DFT results

[r²SCAN] CaTl2I4 (C2/m), at 3 GPa: total (electronic + ionic) dielectric constant = 13.3
[GGA-PBEsol] Ni₂PtMn (P4/mmm), in the Ni₂PtPd lattice: calculated bandgap = 0.00 eV
[GGA-PBEsol] fluorite-type barium fluoride, -1.6% (110) biaxial strain: average volume per atom = 19.2 Å3/atom [lab value: unstrained BaF2 (Fm-3m): volume = 19.86 Å³/atom (diffraction)]
[PET-OMAD-S (machine-learned potential)] Mg₂HgO₃ (Pmmm): lowest ω_opt(Γ) (< 0 if imaginary) = -72.77 cm^-1
[r²SCAN] Na2TlPS4 (I-42m): a-axis lattice constant = 7.042 angstrom, unit cell dimension c = 8.054 angstrom, density = 3.406 g/cm³, mean nearest-neighbour distance = 2.389 angstrom
[r²SCAN] TiRu₂Ge (P4/mmm) (remark: without LO-TO splitting): highest Γ-point phonon frequency = 263 cm^-1
[r²SCAN] Au3CuAg2 (C2/m): average volume per atom = 16.5 Å3/atom
[HSE03] LaRuRhP₂ (I4̄m2): calculated bandgap = 0.00 eV
[r²SCAN] Zn₆Se₅S (P31m): average lattice thermal conductivity at 300 K = 13.19 W/(m K), basal-plane (⊥ c) lattice thermal conductivity at T = 300 K = 12.92 W/(m K), lattice contribution to the c-axis thermal conductivity at 300 K = 13.73 W/(m K), mean phonon thermal conductivity κ_ph at 300 K, excluding phonon-isotope scattering = 13.74 W/(m K)
[PET-MAD-S 1.6+D3(BJ) (machine-learned potential)] K₂InH₅ (P4/mmm): elastic stiffness c44 = 10.65 GPa, Poisson's ratio (Hill) = 0.237, longitudinal sound speed in the polycrystalline material = 3.498 km s⁻¹, isotropic aggregate V_S = 2.054 km s⁻¹, Debye temperature from elastic constants = 262.7 K
[HSE06] LaCoNiB₂ (I4̄m2): density of states within about 0.2 eV of the Fermi energy = 0.275 states/eV per atom, polycrystalline shear modulus in the Voigt-Reuss-Hill approximation = 93.53 GPa, Young's modulus E in the Hill approximation = 230.6 GPa, elastic stiffness c11 = 298.8 GPa, elastic stiffness c12 = 88.90 GPa, elastic stiffness c13 = 82.93 GPa
[r²SCAN] Rb₂CaMgAs₂ (P4̄m2), in the Rb₂CaMgSb₂ lattice: lowest ω_opt(Γ) (< 0 if imaginary) = 45.75 cm^-1
[Hartree-Fock] LaSb2O4Cl (P4/mmm): calculated bandgap = 7.30 eV
[LDA] VFeCoGa (F-43m), -1.6% biaxial strain in the (001) plane: magnetization M = 0.19 Bohr magnetons per atom
[r²SCAN] K₂NaIBr₂ (Immm): orientationally averaged effective hole mass (harmonic average) = 1.287 mₑ, highest Gamma-point phonon wavenumber of the calculated cell = 134.4 cm^-1, K₂NaI₃–K₂NaBr₃ mixing energy (Immm endmembers as reference) = 7.704 meV/atom
[rev-vdW-DF2] zirconium monosulfide (ZrS) (P4/nmm), -1.6% (110) biaxial strain: density of states within about 0.2 eV of the Fermi energy = 0.649 states/eV per atom, energy relative to the unstrained structure = 10.08 meV/atom, average in-plane stress (tensile positive) = -5.936 GPa
[LDA] Sn₆S₃SeTe₂ (C2/m) (remark: doubtful: it includes the strain energy of another functional's geometry): formation enthalpy = -0.47 eV per atom
[HSE06] Ca₂LaAgF₈ (I4/mmm): calculated lowest direct band-gap energy E_dir = 5.651 eV
[LDA] Ir2Si3 (P63/mmc): formation enthalpy = -0.58 eV per atom
[MACE-MPA-0 (machine-learned potential)] K2NaRhH6 (P-3m1): formation enthalpy = -0.37 eV per atom
[r2SCAN+D3(BJ)-ATM] ordered Ti₀.₅Zr₀.₅SnP (P4mm): formation enthalpy = -0.45 eV per atom
[optB88-vdW] D022 VNi3 (I4/mmm), +1.12% shear strain between [100] and [001]: density of states within about 0.2 eV of the Fermi energy = 0.684 states/eV per atom, average v_F = 2.693 10⁵ m/s, energy relative to the unstrained structure = 0.476 meV/atom, shearing stress = 1.271 GPa
[GGA-PBEsol] La₃O₄At (P4/mmm): elastic stiffness c33 = 64.53 GPa, elastic stiffness c44 = 16.33 GPa, Poisson's ratio (Hill) = 0.274, longitudinal sound speed in the polycrystalline material = 3.777 km s⁻¹, isotropic aggregate V_S = 2.108 km s⁻¹, Debye temperature from elastic constants = 254.6 K
[GGA-PBEsol] Ba₃La₄O₉ (R32): average volume per atom = 19.2 Å3/atom
[PBEsol+D3] LaFI₂ (P6₃/mmc): elastic stiffness c13 = 11.55 GPa, elastic stiffness c33 = 34.36 GPa, elastic stiffness c44 = 11.21 GPa, Poisson's ratio (Hill) = 0.265
[HSEsol] Mo2IrRh (P4/mmm): density of states within about 0.4 eV of the Fermi energy = 0.407 states/eV per atom, highest Gamma-point phonon wavenumber of the calculated cell = 229.6 cm^-1, MoIr–MoRh mixing energy (P4/mmm endmembers as reference) = -6.765 meV/atom
[r2SCAN+rVV10] Au2AgCuIn2 (P-4m2): density of states within about 0.2 eV of the Fermi energy = 0.355 states/eV per atom
[GGA-PBEsol] wurtzite aluminum arsenide (P6₃mc), under uniaxial strain of -3.6% in the [0001] direction: energy relative to the unstrained structure = 12.57 meV/atom, uniaxial stress σ (positive in tension) = -4.819 GPa
[HSE06] CaScSeS (R3m): average volume per atom = 21.2 Å3/atom
[WC] Cd₂Cu (P4/mmm): density of states within about 0.2 eV of the Fermi energy = 0.234 states/eV per atom
[r²SCAN] ordered Cd₀.₂₅Hg₀.₅Zn₀.₂₅S₀.₂₅Te₀.₇₅ (Amm2): average distance d_avg from Hg to the 4 nearest atoms = 2.780 angstrom
[PET-MAD-S 1.6 (machine-learned potential)] ordered Mg₀.₅Zn₀.₅O (P6̄m2), under uniaxial strain of +1.6% in the [11̄00] direction: energy relative to the unstrained structure = 0.786 meV/atom, uniaxial stress σ (positive in tension) = 1.563 GPa